According to revTPSS, HfNb2WC3 (R3m, No. 160) (at 1.5 GPa) has an electronic DOS in a window of about ±0.2 eV centered on the Fermi energy of 0.408 states/eV per atom.
According to DFT-HSE06, Hf5Zn3 (P4/mmm, No. 123) has an electronic DOS in a window of about ±0.2 eV centered on the Fermi energy of 0.422 states/eV per atom.
According to PET-OMat-S (machine-learned potential), Y4FeZn3 (P4/mmm, No. 123) has a formation energy from the elements of -0.24 eV/atom.
According to EAM (force field), AgCu3 (C2/m, No. 12) (-1.2% biaxial strain in the (001) plane) has an elastic strain energy of 1.964 meV per atom and a mean biaxial stress (tension positive) of -1.988 GPa.
At the DFT-HSE06 level, Mn3Ir2PdNi6 (Pmm2) (remark: doubtful) shows a formation energy from the elements of -0.24 eV/atom.
At the DFT-HSE06 level, beta-Zn2V2O7 (C2/m) (+3.6% shear strain between [010] and [100]) (remark: doubtful: the cells may differ in a second way, such as a distortion that only some of them made, so their differences needn't come from the stated change) shows a CBM effective mass of 1.48 m0.
At the DFT-r2SCAN level, Tl3Bi3Te5Se (Cm, No. 8) shows a transverse sound velocity v_t of the polycrystalline aggregate of 1.376 km s⁻¹ and a θ_D from elastic constants of 139.5 K.
According to WC, BaOsF6 (R-3, No. 148) has a largest on-site spin moment of 1.445 μ_B.
According to DFT-r2SCAN, Ga7AlAs2Sb6 (Pm) (+1.6% biaxial strain in the (001) plane) has an elastic strain energy of 3.701 meV per atom and a mean biaxial stress (tension positive) of 1.349 GPa.
According to DFT-r2SCAN, SrFe2Se6 (P-31m, No. 162) has a magnetic moment per atom of 0.68 μB/atom.
According to DFT (LDA), HfSe2 (hafnium(IV) selenide) (R-3m, No. 166) has an elastic stiffness coefficient c33 of 44.29 GPa, an elastic stiffness coefficient c44 of 3.44 GPa and a Poisson's ratio ν_H in the Hill approximation of 0.304.
At the DFT-r2SCAN level, rosiaite-type manganese(II) antimonate shows a mean atomic volume of 12.1 Å3/atom. In experiments on it, the volume is 12.16 Å³/atom (298 K, diffraction).
According to DFT-PBEsol, PbPr2Sc2O7 (I4/mmm) (at 2 GPa) has a computed band gap of 0.00 eV.
According to DFT-r2SCAN, CsInSe2 (C2/c, No. 15) has a D_calc of 4.372 g/cm³, a nearest-neighbor distance averaged over all atoms of 2.901 Å, an a-axis length of 8.294 Å, a cell length b of 12.43 Å, a c-axis length of 6.663 Å and an angle β between the conventional lattice vectors a and c of 116.2 deg.
According to DFT-PBEsol, Mn8O (Fm-3m) (remark: doubtful) has a mean atomic volume of 10.1 Å3/atom.
At the r²SCAN+D3(BJ) level, trigonal Se (P3221) shows an incompressibility of 19 GPa. Experiment gives Se (P3221) a bulk modulus of 7.9 GPa (hexagonal, piston displacement).
At the SCAN level, ScSn2TaO6 (Fm-3m, No. 225) shows a formation energy from the elements of -2.43 eV/atom.
According to PBEsol+DMFT, HfNbSi2C4 (P3m1) has a largest lasting magnetic moment of any d shell in the paramagnetic regime of 0.081 μ_B, a largest instantaneous d-shell moment m_inst of 1.613 μ_B and a quasiparticle mass renormalization of 1.030.
According to MACE-MPA-0 (machine-learned potential), TaIr2Co (Amm2, No. 38) (remark: without LO-TO splitting) has an ω_max(Γ) of 210 1/cm.
According to GLLB-SC, rutile germanium(IV) oxide (P42/mnm, No. 136) has a CBM effective mass of 0.27 m0.
At the HSE06+D3(BJ) level, HfV2SnS8 (P2/m, No. 10) (on the lattice of TiV2SnS8) shows a largest on-site spin moment of 1.041 μ_B.
At the SevenNet-l3i5 (machine-learned potential) level, Sr9Te2SeC9 (P-62m) shows a Voigt–Reuss–Hill shear modulus of 19.64 GPa, a Hill Young's modulus E_H of 51.73 GPa, an elastic stiffness coefficient c11 of 78.22 GPa, an elastic stiffness coefficient c12 of 54.19 GPa, an elastic stiffness coefficient c13 of 18.47 GPa and an elastic stiffness coefficient c33 of 88.26 GPa.
At the DFT-PBEsol level, Hf2S3 (C2/m, No. 12) shows an electronic DOS in a window of about ±0.2 eV centered on the Fermi energy of 0.389 states/eV per atom, a Voigt–Reuss–Hill shear modulus of 55.32 GPa, a Hill Young's modulus E_H of 137.9 GPa, a Poisson's ratio ν_H in the Hill approximation of 0.246, a longitudinal sound velocity v_l (polycrystalline) of 4.562 km s⁻¹ and a transverse sound velocity v_t of the polycrystalline aggregate of 2.646 km s⁻¹.
At the OFR2 level, VCo3B2 (P6/mmm) shows a mean atomic volume of 9.3 Å3/atom.